Computed values

At the HSEsol level, HfTiO4 (P2/c) shows a theoretical min. direct gap of 4.420 eV.
At the HSE06 level, ordered Si₀.₅Ge₂.₅N₄ (#9) shows a theoretical min. direct gap of 4.422 eV.
According to DSH, Cs₂SbOCl₅ (#107) has a theoretical min. direct gap of 5.099 eV.
According to HSE06, HfTiN2O (I4mm) has a theoretical min. direct gap of 2.551 eV.
According to LDA, ordered AgIn₀.₅Ga₀.₅SeTe (#5) (+2% biaxial strain in the (001) plane) (remark: doubtful: the gap is so narrow that the bands may be crossed or inverted) has a theoretical min. direct gap of 0.066 eV.
According to SCAN, Ag₂GeS₂Te (#44) has a theoretical min. direct gap of 0.259 eV.
At the PBEsol level, Ga₄NAs₂Sb (#121) shows a theoretical min. direct gap of 0.243 eV.
At the HISS level, ordered Hg₀.₇₅Zn₀.₂₅Se₀.₅Te₀.₅ (#38) shows a theoretical min. direct gap of 0.577 eV and an orientationally averaged effective hole mass (harmonic average) of 0.114 m0.
At the r²SCANh level, beta-silicon nitride (-2.25% uniaxial strain along [11-20], other dimensions held) shows a theoretical min. direct gap of 5.974 eV. In the lab, unstrained Si3N4 (γ, spinel, Fd-3m) shows a band gap of 5.05 eV.
According to HSE06+D3(BJ), PtSSe (#12) (+1.2% biaxial strain in the (100) plane) has a theoretical min. direct gap of 1.440 eV, a strain energy per atom of 3.864 meV per atom and an average in-plane stress (σxx + σyy)/2 (tensile > 0) of 2.538 GPa.
At the revM06 level, cubic sodium antimonide (-1% uniaxial strain along [001]) shows a theoretical min. direct gap of 2.679 eV, a strain energy per atom of 0.159 meV per atom and a stress along the uniaxial loading direction (positive for tension) of -0.129 GPa. Experiment gives unstrained Na3Sb (α, P63/mmc) a band gap of 1.1 eV.
According to HSE06, KH₂N (#8) has a theoretical min. direct gap of 3.349 eV.
According to evGW0@r²SCAN, monoclinic gallium oxide (+2% uniaxial strain along [010], other dimensions held) has a theoretical min. direct gap of 4.494 eV. In the lab, unstrained Ga2O3 (β, monoclinic, C2/m) shows a smallest direct gap of 4.76 eV.
At the WC level, KScF₄ (#123) shows a theoretical min. direct gap of 5.227 eV.
At the LDA level, ordered Cd₀.₇₅Zn₀.₂₅Se (#38) (+3.6% shear strain between [010] and [100]) shows a theoretical min. direct gap of 0.446 eV.
According to LDA, SnCd₄Te₅ (#160) has a theoretical min. direct gap of 0.633 eV.
At the PBEsol level, LaAcCs₂TeS₃ (#6) shows a theoretical min. direct gap of 1.825 eV.
According to HSE06, Al₃B₂As₅ (#160) (on the lattice of Al3B2P5) has a theoretical min. direct gap of 1.734 eV.
According to HISS, Li₃PTe₄ (#121) has a theoretical min. direct gap of 2.196 eV.
At the evGW@r²SCAN level, LiNa₂O₃ (#8) shows a theoretical min. direct gap of 6.107 eV.
According to HSE06, ZrRb₂Cl₄Br₂ (#87) has a theoretical min. direct gap of 4.569 eV. Measurements on ZrRb2Cl4Br2 (alloy, Fm-3m) find an optical gap of 3.78 eV (optical band gap).
At the HISS+SOC level, ordered Cd₀.₂Hg₀.₄Zn₀.₄Te (#160) shows a theoretical min. direct gap of 0.929 eV.
At the r²SCAN level, wurtzite CdTe (P63mc) (at 8 GPa) shows a theoretical min. direct gap of 1.666 eV. As measured, CdTe (P63mc) has a band gap of 1.47 eV (film, UV-Vis absorption).
According to revPBE0, YTaO4 (C2/m) has a theoretical min. direct gap of 6.848 eV. Measurements on YTaO4 (C2/c) find an optical gap of 5.0 eV (single crystal, absorption edge from Tauc plots of polarized transmittance).
According to PBEsol, ordered Ga₀.₂₅Al₀.₇₅N (#215) (+0.75% biaxial strain in the (111) plane) has a theoretical min. direct gap of 3.236 eV. As measured, Ga0.25Al0.75N (alloy, P63mc) has a band gap of 5.2 eV (film, doped, 295 K, photoluminescence).
At the DD-PBE0 level, ZrBaN₂ (#129) (at 8 GPa) shows a theoretical min. direct gap of 1.938 eV. Experiment gives ZrBaN2 (P4/nmm) at ambient pressure a smallest direct gap of 1.99 eV (298 K, diffuse reflectance).
At the evGW0@r²SCAN level, AgBS₂ (#9) (at 4 GPa) shows a theoretical min. direct gap of 1.833 eV.
According to HSE06, high-pressure delta-vanadium pentoxide (+4.5% biaxial strain in the (010) plane, other dimensions held) has a theoretical min. direct gap of 2.865 eV. In the lab, unstrained V2O5 (Pmmn) shows a smallest direct gap of 2.3 eV (powder, diffuse reflectance).
At the HISS level, ordered In₀.₁₂₅Ga₀.₃₇₅Al₀.₅As (#160) shows a theoretical min. direct gap of 1.819 eV and an orientationally averaged effective hole mass (harmonic average) of 0.303 m0.
At the r²SCANh level, Na₂FrAsS₄ (#121) (+0.75% biaxial strain in the (100) plane) shows a theoretical min. direct gap of 3.224 eV.
At the SOGGA11-X level, GaAl2BSb4 (Pmm2) shows a theoretical min. direct gap of 2.275 eV.
According to HSE06, B₄PAs₂Sb (#25) (+1% biaxial strain in the (100) plane, other dimensions held) has a theoretical min. direct gap of 1.374 eV.